compound  space group  case  measured  functional  cell volume per atom [Å³ per atom]
GaAl3P2As2  P3m1  -  -  optB88-vdW  22.2
orthorhombic MoSi6W2  Fmmm, no. 69  -  -  MACE-MPA-0 (machine-learned potential)  13.5
trigonal N6Sc5Y  P-3m1, no. 164  +1.2% biaxial strain in the (0001) plane  -  PET-OMAD-S (machine-learned potential)  11.9
orthorhombic AgOSY  Pmm2, no. 25  -  -  DFT-PBEsol  17.9
BaHg2As2  I4/mmm  -  -  WC  25.0
monoclinic Al4NbNi2Ta  Cm, no. 8  at 2.5 GPa  -  RPBE  14.8
hexagonal NSc  P6_3/mmc, no. 194  -  NSc (Fm-3m): volume = 11.39 Å³/atom (diffraction)  DFT-PBEsol  11.6
SiGe  Pmma  at 6 GPa  -  DFT-PBE  20.5
hexagonal GeHfO4  P6_3mc, no. 186  -  GeHfO4 (I41/a): volume = 10.34 Å³/atom (diffraction)  DFT-r2SCAN  25.2
tetragonal AuO6PZr2  P4/mmm, no. 123  -  -  DFT-PBEsol  13.0
trigonal PtS4Se2Sn2  P3m1, no. 156  at 1 GPa  -  PET-OMAD-S+D3(BJ) (machine-learned potential)  19.5
hexagonal Cu5Ni  P-6m2, no. 187  -  -  MACE-MPA-0 (machine-learned potential)  11.8
hexagonal ReS4Zr  P-6m2, no. 187  -  -  PBE+D3(BJ)  19.4
monoclinic Pb2SSeSn2Te2  Pm, no. 6  +0.5% biaxial strain in the (001) plane  -  PET-OMAD-S (machine-learned potential)  29.2
orthorhombic AgCuSe  Cmcm, no. 63  at 10 GPa  AgCuSe (Pmmn) at ambient pressure: volume = 17.57 Å³/atom (diffraction)  PET-OMat-S+D3(BJ) (machine-learned potential)  14.9
orthorhombic GeIn2S2Te2  Imm2, no. 44  -  -  DFT-r2SCAN  26.2